Computed values

compound, space group, case, method, calculated band gap Eg [eV], measured
Ru2PdIrSi2, No. 187, -, LDA, 0.0, -
InSc2BN4, No. 8, -, r²SCANh, 1.8, -
TaNbSb2O10, Pm, -, PBE, 0.0, -
GeSi3O8, P312, P312 order with 50% unlike pairs, PBEsol, 4.4, -
CdP2SnS6, No. 148, "R-3 configuration, 0% heteroatomic pairs", LDA, 0.8, -
MoSnS2Te2, No. 187, under 4.5 GPa, TPSS, 0.0, -
Ti2TaVSi4, Pmmm, -, MS2, 0.0, -
K2CaC2O6, No. 166, -, PBE+D3, 4.5, -
EuCaTi2O6, P4/mmm, -, PBEsol, 0.0, -
Ti3VSi4, Pmmm, +3% biaxial strain in the (010) plane, r2SCAN, 0.0, -
LiCo6P4, No. 187, "(11-20) biaxial strain, ε = -1%", PBE, 0.0, -
NiWO4, Cmmm, spins alternating (110) planes, rev-vdW-DF2, 0.0, "NiWO4 (monoclinic wolframite, P2/c): band gap 3.0 eV (powder, 300 K, optical absorption)"
MgZnO2, P-4m2, -, HSE06, 3.6, "Mg0.5Zn0.5O (alloy): band gap 4.5 eV (film, metastable solid solution)"
InPS4, I-4, -, WC, 2.2, band gap 3.44 eV
SbScSe2Te, R3m, -, HSE03, 0.7, -
Ba2TiSnO6, No. 25, -1.6% axial strain in the [001] direction, PBE, 1.8, -
A-type Y2O3, -, "(11-20) biaxial strain, ε = +3%", MS2, 4.4, "unstrained Y2O3 (Ia-3): optical gap 5.61 eV (polycrystal, Tauc analysis of the UV absorption edge)"
BaCu2O2, I41/amd, -3% biaxial strain in the (100) plane, PBE, 1.2, -
rhombohedral LaAlO3, R-3c, at 3 GPa, HSE06, 5.5, "LaAlO3 (perovskite, R-3c) at ambient pressure: band gap 5.6 eV"
Ni2Cu3Al3, C2/m, +3% biaxial strain in the (010) plane, r2SCAN, 0.0, -
Cd3SSeTe, No. 44, -, PBE0@PBE, 1.8, -
CoNiB2, No. 38, -, revPBE, 0.0, -
CuMg4As3, No. 187, -, PBEsol, 0.0, -
monoclinic HfO2, -, -, PBE, 4.2, band gap 5.8 eV (monoclinic)